DFT results

A two-dimensional structure of CdCl2 in R-3m (4L) was studied in LDA (VWN), where its calculated Eg equals 3.3 eV. Measurements on bulk CdCl2 (R-3m) find a band gap of 6.4 eV (single crystal, near-normal-incidence reflectance).

YScAl2N4 in Pmmm was studied in HSEsol, where its calculated Eg equals 1.8 eV.

matlockite-type LaOCl was studied in HSE06@PBE, where its calculated Eg equals 6.4 eV.

Within HSEsol, a two-dimensional structure of 1T-SnSe2 in P-3m1 (1 layer thick) is found to have a calculated Eg of 1.4 eV. When bulk SnSe2 (P-3m1) is measured, the band gap is 1.2 eV (300 K, optical absorption).

Within r²SCAN, cubic SrTiO3 in Pm-3m is found to have a calculated Eg of 2.5 eV. When SrTiO3 (Pm-3m) is measured, the band gap is 3.2 eV (298 K).

Within HSE06@PBE, ordered Hf0.5Zr0.5O2 (001) in P21/c (10.8-Å-thick slab) is found to have a calculated Eg of 5.3 eV.

Within HSE06, TaVO5 in Pmn21 is found to have a calculated Eg of 3.1 eV.

Within HSE06, ordered YSc0.5Ga0.5N2 in R3m is found to have a calculated Eg of 1.5 eV.